Crystal	Symmetry	System	Theory	Remark	Result	experimental value
SiGe	P-3m1	ε_biax = +0.8% in the (11-20) plane	PBE	-	volume 22.3 Å³ per atom	-
As2Te3	-	sheet, +0.8% biaxial strain in its plane	PBE0@PBE	-	theoretical band gap 1.50 eV	-
wurtzite ZnO	-	-1.5% [0001] uniaxial strain	PBEsol	-	volume 11.7 Å³ per atom	unstrained ZnO (P63mc): volume 11.80 Å³/atom (diffraction)
Li6S2HBr	C2	-	LAK	-	hole mass (harmonic mean over directions) 1.458 m_e	-
Ba3ZrTiSnO9	Amm2	-	PBE	-	theoretical smallest direct gap 2.699 eV	-
Ti2V2CN	C2/m	under biaxial strain of +1% in the (001) plane, other dimensions fixed	PBEsol	-	density of states within about 0.4 eV of the Fermi level 0.638 states/eV per atom; energy relative to the unstrained cell 3.872 meV/atom; mean in-plane stress, positive in tension 5.418 GPa	-
NbSiCSn	P3m1	-	PBEsol	-	energy of formation 0.86 eV per atom	-
Ni6GeSi5	Pmm2	-	PET-OMat-S (machine-learned potential)	doubtful: it relaxed to a cell whose proportions differ from the given one's by over 8%	energy of formation -0.40 eV per atom	-